Simulation summary

Formula & Space group & System & Theory & Remark & Result & observed \\
\hline
Sr-Cd-Ga compound SrCd$_3$Ga$_2$ & P6/mmm & - & PET-OMat-S (machine-learned potential) & doubtful: it relaxed to a cell whose proportions differ from the given one's by over 8% & compression modulus 38 GPa & - \\
C2H8N2 & P21/c & - & r2SCAN+D3(BJ) & - & electron effective mass m* 0.62 m_e & - \\
Fe-Co-Ni compound Fe$_4$CoNi$_{15}$ & P4/mmm & uniaxial strain ε = -2% along [110] & HISS & - & near-Fermi-level density of states (DOS, window half-width ≈ 0.4 eV) 0.181 states/eV per atom; spin polarisation in the vicinity of the Fermi level 3.01 %; maximum site-projected spin moment 3.586 μB & - \\
W-Co compound WCo$_3$ & R$\bar{3}$m & - & EAM (force field) & - & volume 12.2 Å³ per atom & WCo3 (P63/mmc): volume = 11.69 Å³/atom (diffraction) \\
Ta3ReS8 & P-6m2 & - & r2SCAN+D3(BJ) & - & near-Fermi-level density of states (DOS, window half-width ≈ 0.4 eV) 0.581 states/eV per atom & - \\
HCdOF & Pmn21 & - & LDA & doubtful: it includes the strain energy of another functional's geometry & formation energy from the elements -1.75 eV per atom & - \\
VReS4 & Cm, no. 8 & at a pressure of 4 GPa & MVS & - & calculated band gap 0.00 eV & - \\
Zr2W3Cr & R-3m & - & LDA & - & calculated band gap 0.00 eV & - \\
ytterbium manganese antimonide (YbMnSb$_2$) & P4/nmm & spiral magnetic structure, 90° turn angle & PBEsol & 4f levels left out & calculated band gap 0.00 eV & - \\
Zr3Mo13 & Amm2 & - & PET-MAD-S 1.6 (machine-learned potential) & - & lowest zone-centre optic mode frequency (negative when imaginary) 89.06 cm-1 & - \\
alpha-As & - & uniaxial strain ε = +1.5% along [11$\bar{2}$0] & LDA & doubtful: the k-mesh, or the interpolation on it, may be too coarse & near-Fermi-level density of states (DOS, window half-width ≈ 0.2 eV) 0.056 states/eV per atom & - \\
LaTeO & Cmce & +1% biaxial strain in the (001) plane & r²SCAN & - & near-Fermi-level density of states (DOS, window half-width ≈ 0.4 eV) 0.181 states/eV per atom; elastic strain energy 1.754 meV per atom; direction-averaged in-plane stress σ$_{ip}$ (positive for tension) 1.236 GPa & - \\
manganese cobalt selenide (MnCoSe$_2$) & P$\bar{4}$m2 & - & LDA & doubtful & magnetization M 0.31 μB/atom & - \\
Cd$_2$SeTe & R3m & lattice parameters set to Hg$_2$SeTe values & B1WC & - & calculated band gap 0.99 eV & - \\
LuZn2SbO6 & R3 & - & WC & - & orientationally averaged effective hole mass (harmonic average) 2.472 m_e & - \\
MgSc2Sn2 & P4/mbm & - & optPBE-vdW & - & formation energy from the elements -0.49 eV per atom & - \\